K2CrO4 (space group Pnma) by r2SCAN+rVV10 -> energy of formation -2.2 eV/atom; vs measured: formation enthalpy = -1403.7 kJ/mol, or -2.0783 eV/atom (298 K)
akimotoite (MgSiO3) (space group R-3) by LDA -> volume 9 Å³/atom; vs measured: volume = 8.75 Å³/atom (diffraction)
CeRhAs (space group Pnma) by r2SCAN, Reuss's bound, as under hydrostatic pressure -> bulk modulus 98 GPa; vs measured: bulk modulus = 70 GPa (250 K, synchrotron powder XRD in a diamond anvil cell to 2.5 GPa)
KSb (space group P2_1/c) by HSE06+D3 -> lattice constant a 7.005 Å, lattice constant b 6.778 Å, lattice constant c 13.079 Å, cell angle β 115.53 degrees; vs measured: a = 7.156, b = 6.917, c = 13.355 Å (diffraction, on the paper's own axes)